{"compound": "PtPdCa2N2", "space_group": "No. 47", "method": "SevenNet-l3i5 (machine-learned potential)", "average volume per atom [Å³/atom]": 16.8}
{"compound": "NaTaF6", "space_group": "Fm-3m", "method": "SCAN", "average volume per atom [Å³/atom]": 17.8}
{"compound": "Zn2SeTe", "space_group": "No. 160", "method": "r²SCAN+rVV10", "average volume per atom [Å³/atom]": 25.2}
{"compound": "LuCaNaF6", "space_group": "No. 143", "method": "SevenNet-0 (machine-learned potential)", "average volume per atom [Å³/atom]": 12.2}
{"compound": "trisilver arsenide", "space_group": "No. 59", "method": "MACE-MPA-0 (machine-learned potential)", "average volume per atom [Å³/atom]": 18.4}
{"compound": "N2O", "space_group": "Pnma", "method": "rVV10", "average volume per atom [Å³/atom]": 14.9}
{"compound": "dipotassium hexafluorostannate", "space_group": "No. 162", "method": "SG4", "average volume per atom [Å³/atom]": 18.3}
{"compound": "In4GeO8", "space_group": "No. 12", "method": "r²SCAN+rVV10", "average volume per atom [Å³/atom]": 12.9}
{"compound": "AgAl", "space_group": "Pm", "method": "DFT-LDA", "average volume per atom [Å³/atom]": 15.7, "measured": "AgAl (R-3m): volume = 17.18 Å³/atom (diffraction)"}
{"compound": "PbGeSi4", "space_group": "No. 44", "method": "PET-OMAD-S (machine-learned potential)", "average volume per atom [Å³/atom]": 23.2}
{"compound": "IrPdCuAl", "space_group": "F-43m", "method": "DFT-LDA", "average volume per atom [Å³/atom]": 13.0}
{"compound": "AlZnMgCa", "space_group": "No. 216", "system": "1.5 GPa", "method": "r²SCAN", "average volume per atom [Å³/atom]": 20.4}
{"compound": "indium gallium zinc oxide", "space_group": "No. 160", "system": "ε_biax = +2% in the (0001) plane", "method": "r²SCAN", "average volume per atom [Å³/atom]": 12.0}
{"compound": "Al3NiCoIrZr3", "space_group": "No. 174", "method": "GGA-PBEsol", "average volume per atom [Å³/atom]": 15.9}
{"compound": "BaGeSi", "space_group": "No. 187", "method": "rev-vdW-DF2", "average volume per atom [Å³/atom]": 27.6}
{"compound": "TiWSi2C4", "space_group": "No. 156", "method": "MACE-MPA-0 (machine-learned potential)", "average volume per atom [Å³/atom]": 11.7}
{"compound": "Cu2Sb-type manganese aluminum germanide", "method": "HSEsol", "remark": "doubtful", "average volume per atom [Å³/atom]": 15.9, "measured": "volume = 15.15 Å³/atom (diffraction)"}
{"compound": "TiHf4Sc", "space_group": "No. 38", "system": "ε_biax = -2.4% in the (100) plane", "method": "GGA-PBEsol", "average volume per atom [Å³/atom]": 20.3}
{"compound": "2H-tantalum disulphide", "space_group": "No. 194", "system": "ε_[11-20] = -1.5%, uniaxial", "method": "BEEF-vdW", "average volume per atom [Å³/atom]": 20.9, "measured": "unstrained TaS2 (P63/mmc): volume = 19.18 Å³/atom (diffraction)"}
{"compound": "cubic indium digermanate", "method": "TM", "average volume per atom [Å³/atom]": 10.7, "measured": "In2Ge2O7 (C2/m): volume = 12.54 Å³/atom (diffraction)"}
{"compound": "Ti5Te", "space_group": "No. 65", "system": "4 GPa", "method": "HSE", "average volume per atom [Å³/atom]": 17.0}
{"compound": "AlMg2NaS4", "space_group": "No. 121", "system": "ε_biax = -1.2% in the (100) plane", "method": "r²SCAN", "average volume per atom [Å³/atom]": 22.4}
{"compound": "Zn2Pb2S3Te", "space_group": "No. 6", "method": "GGA-PBEsol", "average volume per atom [Å³/atom]": 25.6}
{"compound": "Ga3AgAs2S2", "space_group": "No. 115", "method": "r²SCAN", "average volume per atom [Å³/atom]": 22.2}
{"compound": "GaIn2Ir3Hf3Mg3", "space_group": "No. 44", "method": "HSE", "average volume per atom [Å³/atom]": 17.2}
{"compound": "Lu2AsBi", "space_group": "R-3m", "system": "+1.2% biaxial strain in the (0001) plane", "method": "r²SCAN+SOC", "average volume per atom [Å³/atom]": 26.3}
{"compound": "MgZn2S3", "space_group": "P3m1", "method": "r²SCAN", "average volume per atom [Å³/atom]": 20.5}
{"compound": "Al3InP3As", "space_group": "No. 6", "method": "GFN1-xTB (tight binding)", "average volume per atom [Å³/atom]": 22.6}
{"compound": "Ag3Zn", "space_group": "No. 47", "method": "OFR2", "average volume per atom [Å³/atom]": 16.1}
{"compound": "W2Ti3Si2C7", "space_group": "No. 160", "method": "GGA-PBEsol", "average volume per atom [Å³/atom]": 12.1}
{"compound": "Al3MoY4", "space_group": "No. 139", "method": "r²SCAN", "average volume per atom [Å³/atom]": 23.2}
{"compound": "W4Si7Ge", "space_group": "No. 44", "method": "r²SCAN", "average volume per atom [Å³/atom]": 13.6}